Calculated properties

With DFT (PBEsol), we obtain for Ca3Ag2Ge (P4/mmm) an atomic volume of 23.6 Å³/atom.

Calculations on Al3PAs2 (P3m1, no. 156) (+1% uniaxial strain along [1-100]) with GFN1-xTB (tight binding) yield a strain energy of 0.576 meV per atom and a uniaxial stress (+ tensile, − compressive) of 0.865 GPa.

Calculations on ZnAu2F8 (C2/m, no. 12) with rVV10 (remark: doubtful) yield an electron effective mass m* of 1.19 m_e.

Calculations on ZrMo3Se2Te6 (P3m1, no. 156) with rVV10 yield a lowest q = 0 optical phonon frequency ν_opt (minus sign if imaginary) of 12.78 cm⁻¹.

With PET-OMAD-S (machine-learned potential), we obtain for Ge9Sn5 (R3m, no. 160) a polycrystalline shear modulus in the Voigt-Reuss-Hill approximation of 25.31 GPa, a VRH Young's modulus of 65.34 GPa, an elastic stiffness c11 of 89.86 GPa, an elastic stiffness c12 of 33.68 GPa, an elastic stiffness c13 of 31.28 GPa and an elastic stiffness c33 of 96.01 GPa.

Calculations on CdMgZnSSe2 (Cc, no. 9) with r2SCAN+D4 yield an atomic volume of 24.4 Å³/atom.

Calculations on VTaP2 (P-3m1, no. 164) with r2SCAN meta-GGA (remark: doubtful) yield an ωp ∥ c of 3.143 eV.

With PET-OMAD-S (machine-learned potential), we obtain for alpha-SnS (remark: doubtful: it relaxed to a cell whose proportions differ from the given one's by over 8%) an atomic volume of 23.2 Å³/atom. In experiments on it, the volume is 24.19 Å³/atom (diffraction).

With HSE06 hybrid DFT, we obtain for ZrNi4Ag (F-43m, no. 216) (+2.4% biaxial strain in the (001) plane) a calculated energy band gap of 0.00 eV.

With WC, we obtain for TaNbPt3 (Cmcm, no. 63) a formation energy per atom of -0.64 eV per atom.

With AM05, we obtain for Ta2Nb4CN2 (C2) a calculated energy band gap of 0.00 eV.

Calculations on In2TiF6 (C2/m, no. 12) with r2SCAN meta-GGA (remark: doubtful: it relaxed to a cell whose proportions differ from the given one's by over 8%) yield a hole eff. mass (directional harmonic avg.) of 0.720 m_e, a polycrystalline shear modulus in the Voigt-Reuss-Hill approximation of 5.87 GPa, a VRH Young's modulus of 15.23 GPa, an isotropic Poisson ratio (VRH) of 0.296 and a longitudinal acoustic velocity (polycrystalline average) of 2.248 km/s.

With HSE06 hybrid DFT, we obtain for In3N2P (P3m1, no. 156) (+3% uniaxial strain along [11-20], other dimensions held) a calculated energy band gap of 0.00 eV.

Calculations on ilmenite-type MgGeO3 (R-3, no. 148) (-2% uniaxial strain along [0001]) with DFT (PBEsol) yield a static dielectric constant of 10.7. As measured, unstrained MgGeO3 (Pbca) has a static permittivity of 6.8 (polycrystal, microwave dielectric measurement).

With GFN1-xTB (tight binding), we obtain for GaAl2As3 (P3m1) an atomic volume of 22.4 Å³/atom.

Calculations on Ba3Mg3Sb2AsH3 (R3) with HSE06 hybrid DFT (remark: without LO-TO splitting) yield a highest Γ-point phonon frequency of 1024 cm⁻¹.